Formula; Space group; System; Functional; Remark; Result; experiment
Pt1 S2 Se2 Sn1; P21/m; 2 + 2 superlattice; rev-vdW-DF2; -; "crystal density 6.596 g/cm3; average distance from each atom to its closest neighbor 2.489 Å; lattice constant a 6.429 Å; unit cell dimension b 3.722 Å; c 11.28 Å; β angle of the conventional unit cell 91.35 degrees"; -
FeCoPtNi; Pmmm; -; PW91; -; total magnetic moment per atom 1.38 μB/atom; Fe0.25Co0.25Ni0.25Pt0.25 (alloy, Fm-3m): saturation moment per atom = 1.456 μB (50 K, isothermal magnetization curve)
Cd1 Mg1 O4 Zn2; Pm; 1 + 1 superlattice; SevenNet-l3i5 (machine-learned potential); -; θ_D from the mean sound velocity 363.2 K; -
Mo1 S2 Se2 V1; P3m1; -; PBE+D3(BJ); -; "mean density of states in a window of roughly ±0.4 eV centred on E_F 0.294 states/eV per atom; degree of spin polarisation around E_F -20.32 %; maximum site-projected spin moment 0.714 μ_B"; -
Fe1 Ni1 Se1 Te1; P3m1; 1 + 1 superlattice; RPBE; -; total magnetic moment per atom 0.57 μB/atom; -
ScBiSe2Te; -; sheet, two layers, turned 180°, Te over a deeper Se; PBE+D3(BJ); doubtful; EA 6.14 eV; -
A-type Y2O3; P-3m1; -; DFT-PBEsol; -; directionally averaged hole effective mass (harmonic mean) 0.869 mₑ; -
WMoSe4; P-6m2; -; PBE+D3(BJ); -; "lattice constant a 3.276 Å; c 12.74 Å; crystal density 8.352 g/cm3; average distance from each atom to its closest neighbor 2.530 Å; Mo–neighbour distance averaged over the 6 closest atoms 2.526 Å"; -
WS2; -; sheet, two layers, turned 180°, S over W; r2SCAN+rVV10+SOC; -; theoretical bandgap energy 1.40 eV; -
Se1 Te1 W1; -; isolated sheet, two layers, parallel, Se over a hollow; r2SCAN+rVV10; doubtful; EA 3.37 eV; -
CoPt; P4/mmm; 3 + 3 superlattice; DFT-PBE; -; "mean density of states in a window of roughly ±0.4 eV centred on E_F 1.220 states/eV per atom; degree of spin polarisation around E_F -46.60 %; maximum site-projected spin moment 1.927 μ_B"; CoPt (CuAuI type, P4/mmm): ordered moment = 1.6 μB (for Co, ordered)
Hg1 Nb3; Pm-3n; -; DFT (LDA); -; cell volume per atom 17.5 A^3/atom; -
zirconium disulfide; -; isolated sheet, two layers, parallel, S over S; DFT (LDA); -; theoretical direct band gap 1.543 eV; -
gallium(II) sulfide; -; isolated sheet, two layers, turned 180°, S over Ga; HSE06@PBE; -; theoretical direct band gap 3.134 eV; -
Br3 Cl3 Cs2 Pb2; R-3m; 1 + 1 superlattice; DFT-PBEsol; -; electron effective mass 0.22 mₑ; -
Ga2 In2 P1 Sb3; P-42m; 2 + 2 superlattice; PET-OMAD-S (machine-learned potential); -; "Hill-averaged shear modulus G_H 22.83 GPa; VRH Young's modulus 59.40 GPa; Poisson's ratio ν_H in the Hill approximation 0.301; empirical Vickers hardness estimate 3.447 GPa; polycrystalline longitudinal elastic wave velocity v_l 3.830 km/s; polycrystalline shear wave velocity 2.043 km/s"; -
Al1 Co2 Ti1; P4/mmm; -; PW91; doubtful: it includes the strain energy of another functional's geometry; ΔE_f -0.53 eV atom⁻¹; Al1 Co2 Ti1 (Fm-3m): formation enthalpy = -220 kJ/mol (powder, 298 K, high-temperature direct synthesis calorimetry)
Cd2 Mg1 O4 Zn1; Pm; 2 + 2 superlattice; DFT-PBE; -; directionally averaged hole effective mass (harmonic mean) 0.422 mₑ; -
S1 Se1 W1; -; isolated sheet; hybrid DFT (HSE06); doubtful; EA 3.09 eV; -
NaAgAu2O2; Cmme; 1 + 1 superlattice; DFT-PBEsol; -; bulk modulus B 63 GPa; -
hexagonal lanthanum oxide; -; -; PBE0@PBE; -; theoretical bandgap energy 6.47 eV; band gap = 6.0 eV
Mo1 S4 W1; P-6m2; -; SCAN; doubtful: it includes the strain energy of another functional's geometry; ΔE_f -0.91 eV atom⁻¹; -
S1 Sb2 Se1 Te1; -; isolated sheet, two layers, parallel, Te over Sb; PBE+D3; -; theoretical direct band gap 0.442 eV; -
Bi1 Ga2 Sb1; R3m; -; PBE+D3; -; mean density of states in a window of roughly ±0.4 eV centred on E_F 0.068 states/eV per atom; -